Calculated properties

[r2SCAN, harmonic] rhombohedral Ti3Mo2B4C4 (space group R-3m): frequency of the lowest-lying optic mode at the Brillouin-zone centre (r²SCAN, imaginary taken as negative) = 50 cm⁻¹, frequency of the top phonon branch at Γ at the r2SCAN level, ignoring LO-TO splitting = 837 cm⁻¹, DFT (r2SCAN) frequency of the lowest-lying period-doubling lattice mode (imaginary taken as negative) = -30 cm⁻¹, largest imaginary phonon frequency (r2SCAN, given as negative, 0 if none) = -30 cm⁻¹, maximum phonon frequency (r2SCAN) = 842 cm⁻¹
[r2SCAN] tetragonal TaPt5Be (space group P4/mmm), (001) face: surface energy per unit area = 1.86 J m-2
[the study of a defect (r2SCAN, against HSE06's band edges)] orthorhombic ZnS2 (space group Pnnm), H at an interstitial site: formation energy of the defect with the Fermi level at mid-gap, under growth conditions that favour it = 1.26 eV
[r2SCAN+U] tetragonal TiV2O6 (space group P4_2/mnm): maximum magnetic moment on an individual atom = 0.83 Bohr magnetons, volume magnetization μ0M = 0.26 T, energy gain of the FM state over the most stable alternative spin configuration = 5 meV per magnetic atom
[r2SCAN] monoclinic Nb6C5 (space group C2/m), interstitial H: single-atom hydrogen binding energy in the host = 0.05 eV, partial atomic volume of a single added H atom = 0.1 Å^3, ΔM_tot of the cell on adding one H atom = 0.00 Bohr magnetons
[HSE06] rhombohedral Cu3TaTeS3 (space group R3m): V/N = 22.9 Å3/atom
[HSE06] trigonal BiRhTeO6 (space group P-31c): calculated E_gap = 2.59 eV
[r2SCAN] orthorhombic LaZrTaO6 (space group Pna2_1): density = 6.94 g/cm^3, E_compound − E_competing phases = 6 meV/atom, crystal binding energy relative to isolated atoms = 7.44 eV atom⁻¹
[r2SCAN] Mg4Po3Se (space group I-42m), (001) surface: surface energy per unit area = 0.46 J m-2
[r2SCAN] rhombohedral B9C3N8 (space group R-3m), neutral vacant N site, in the nitrogen-rich limit: E_form = 6.42 eV
[r2SCAN] Fe6Ga (space group R-3m), (10-17) surface: electron work function = 4.74 eV
[r2SCANh] triclinic CuMg31Ti7NbN32 (space group P1): calculated SOC-corrected band gap = 2.10 eV, E_compound − E_competing phases = 58 meV/atom
[HSE06] monoclinic Ag4PbHgZn4(AsO4)6 (space group C2): calculated E_gap = 0.93 eV
[r2SCAN+rVV10] Pb3BiTe4 (space group Pm-3m), interstitial H: partial atomic volume of a single added H atom = 2.4 Å^3, ΔM_tot of the cell on adding one H atom = 0.00 Bohr magnetons
[r2SCAN+U] orthorhombic Al3VO6 (space group Pna2_1): maximum magnetic moment on an individual atom = 1.44 Bohr magnetons, volume magnetization μ0M = 0.00 T, energy gain of the FM state over the most stable alternative spin configuration = -79 meV per magnetic atom
[r2SCAN] triclinic MoSb2O8 (space group P-1): V/N = 14.6 Å3/atom
[r2SCAN] cubic Na4Al3HSi3O12 (space group P-43n): bulk modulus B = 47 GPa
[HSE06] triclinic Tl2Sr11Zn23O36 (space group P1), NM calculation: E_form = -1.79 eV atom⁻¹
[r2SCAN] orthorhombic SiS2 (space group Ibam), (310) surface: surface energy per unit area = 0.03 J m-2
[r2SCAN] tetragonal MgPd2In (space group I4/mmm): shear modulus = 36 GPa, modulus of elasticity = 98 GPa
[r2SCAN] tetragonal MnAlSi (space group P4/nmm): maximum magnetic moment on an individual atom = 2.20 Bohr magnetons, volume magnetization μ0M = 0.60 T, spin polarization ratio at the Fermi energy (absolute value) = 25 %, energy gain of the FM state over the most stable alternative spin configuration = 21 meV per magnetic atom
[r2SCAN+rVV10] hawleyite (CdS): V/N = 25.0 Å3/atom [experiment: volume = 24.81 Å³/atom (diffraction)]
[PBEsol] Ta3AuC2As (space group P21/m): bulk modulus B = 204 GPa
[HSE06] rhombohedral TlBaF5 (space group R-3): calculated E_gap = 4.30 eV
[r2SCAN] tetragonal Hf3Sb2 (space group I4/mmm): density = 11.28 g/cm^3, E_compound − E_competing phases = 163 meV/atom, crystal binding energy relative to isolated atoms = 5.24 eV atom⁻¹, electronic DOS g(EF) = 0.42 per eV per atom
[PBEsol] hexagonal Ba3NiNb2O9 (space group P6_3/mmc): calculated lowest direct bandgap = 1.66 eV
[rev-vdW-DF2] rhombohedral CdSn27O42 (space group R3): V/N = 17.2 Å3/atom
[r2SCAN] monoclinic ordered Mg1.5Hg0.5OF2 (space group C2/m): density = 4.36 g/cm^3, E_compound − E_competing phases = 28 meV/atom, crystal binding energy relative to isolated atoms = 4.43 eV atom⁻¹
[r2SCAN] rhombohedral Ag16PdTa14WO48 (space group R-3), (11-20) face (remark: may be polar): surface energy per unit area = 1.24 J m-2
[r2SCANh] rhombohedral Sr5Bi2Te2 (space group R3): E_form = -1.54 eV atom⁻¹
[r2SCAN+rVV10] orthorhombic Pb3Se2S (space group Pmmn): magnetic moment per atom = 0.00 μB/atom
[HSE06+D3] orthorhombic NaSn2I5 (space group Pbam): calculated E_gap = 2.34 eV